crystal & symmetry & case & theory & remark & result & observed \\
\hline
V$_{2}$AlC MAX phase & P6$_{3}$/mmc & - & LDA & doubtful: it includes the strain energy of another functional's geometry & enthalpy of formation -0.57 eV/atom & formation enthalpy -188.3 kJ/mol (298 K, from measured equilibrium temperature) \\
scheelite-type BaWO$_{4}$ & - & [001]–[110] shear strain: +4.5% & PBEsol & - & strain energy 2.794 meV per atom; shear stress component 1.194 GPa & - \\
CaCu$_{2}$O$_{2}$ & I4$_{1}$/amd & - & HSEsol & - & theoretical band gap E$_{g}$ 2.68 eV & - \\
C$_{24}$H$_{10}$F$_{24}$N$_{10}$Rh$_{2}$ & P$\bar{1}$ & - & DD-r2SCANH & - & theoretical band gap E$_{g}$ 6.89 eV & - \\